Simulation summary

Nb8Ga7BiO32 [Cm]
functional: r²SCANh
calculated energy band gap: 3.7 eV

HgAg2I2 [C2/m]
functional: optB86b-vdW
remark: with spin-orbit coupling
energy relative to the most stable decomposition products: 57 meV/atom

Ag5Mg5La2 [Pmmm]
functional: r2SCAN meta-GGA
net magnetic moment μ: 0.0 Bohr magnetons per atom

NaMg2Si3O8(OH) [P-1], (11-1) surface
functional: r2SCAN meta-GGA
surface energy: 1.0 J/m²

Sr3Ge2As4 [C2/c], elements: metals
functional: r2SCAN meta-GGA
energy cost of the most favourable interchange of two atoms of different species: 1.55 eV

CrPtSbO6 [P4_2nm], (100) facet
functional: r2SCAN meta-GGA
surface energy: 1.6 J/m²

AlInO3 [P6_3/mmc]
functional: HSEsol
calculated direct band gap: 4.51 eV
D_calc: 5.94 g cm⁻³
energy relative to the most stable decomposition products: 38 meV/atom

OsSn7Ag16Se16S8 [Pm]
functional: r²SCAN+rVV10
mean atomic volume: 26 Å³/atom

PdGa3(NO2)4(NO3)16 [C2], pH: 7
functional: a Pourbaix diagram (r²SCAN+rVV10, with tabulated energies of ions and oxides)
thermodynamic driving force for aqueous decomposition at pH 7 and a potential of 1.23 V: 0.32 eV/atom
atomic fraction lost to dissolution or gas evolution at pH 7 and 1.23 V (excluding O and H): 83 %
Pilling–Bedworth ratio for the O-containing solids formed at pH 7 and 1.23 V: 0.1

scheelite-type MoSrO4 [I4_1/a]
functional: r²SCAN+rVV10
net magnetic moment μ: 0.0 Bohr magnetons per atom

In3Se2S2 [C2/m], (100) facet
functional: r2SCAN meta-GGA
surface energy: 0.2 J/m²

lambda-MnO2
functional: r2SCAN meta-GGA
bulk elastic modulus: 116 GPa
experiment: MnO2 (pyrolusite, P42/mnm): bulk modulus = 260 GPa (isothermal)

Y2Cl3 [C2/m]
functional: G0W0 from r²SCAN
calculated Eg (G0W0): 1.50 eV
experiment: optical gap = 1.14 eV (at room temperature, from optical reflectance, on a pressed powder)

In4Rh2Tm5 [Pbam]
functional: r2SCAN meta-GGA
remark: 4f moments left out
net magnetic moment μ: 0.0 Bohr magnetons per atom

Zn2GeS4 [I-42m]
functional: HSE06+D3
mean atomic volume: 21 Å³/atom

Li2WO6Te [P2_1/c]
functional: r²SCAN+rVV10
net magnetic moment μ: 0.0 Bohr magnetons per atom

BeZn2O3 [Imm2]
functional: DD-RSH-CAM with spin-orbit coupling
calculated energy band gap: 5.2 eV

HgAg2GeSe2S2 [Pc]
functional: HSE06 hybrid DFT
calculated direct band gap: 1.25 eV

CaHg3Te4 [P-43m]
functional: r²SCAN+rVV10
D_calc: 6.47 g cm⁻³
energy relative to the most stable decomposition products: 127 meV/atom
crystal binding energy relative to isolated atoms: 2.28 eV/atom

YLuO3 [P3m1]
functional: r²SCAN+U, at the ground state's structure
predicted Ce³⁺ 5d level position below the host CBM: 0.83 eV

Ag2CdZn3Ga2S8 [P1], (01-1) surface
functional: r2SCAN meta-GGA
surface energy: 0.4 J/m²

GaDy3O6 [Cmc2_1], (110) facet
functional: band alignment in G0W0 (on r²SCAN's bands)
remark: 4f levels left out
G0W0 ionization potential of the most stable surface: 6.90 eV
G0W0 electron affinity of the most stable surface: 0.94 eV

SrLiN [P4_2/mmc]
functional: the study of doping limits (r²SCAN, against HSE06's band edges)
n-type doping limit below the conduction band minimum: -1.281 eV

ordered Ga0.25Al0.75N [Pm], v_N^× center
functional: r2SCAN meta-GGA
ΔM_tot per vacancy: 1 Bohr magnetons